Simulation summary

## RbAlS2 (C2/c)
r²SCAN+D4 results
formation energy: -1.56 eV per atom

## Lu6In3PN2 (C2/m, #12)
r²SCAN+SOC results
density of states N(E) averaged over approximately E_F ± 0.4 eV: 0.356 states/eV per atom

## InTe (indium monotelluride) (P-1, #2)
rVV10 results
volume per atom: 33.4 Å3/atom
observed: InTe (Fm-3m): volume 29.22 Å³/atom (diffraction)

## ordered Cs0.5Li0.5I (P4/nmm, #129)
DFT (PBEsol) results
formation energy: -1.55 eV per atom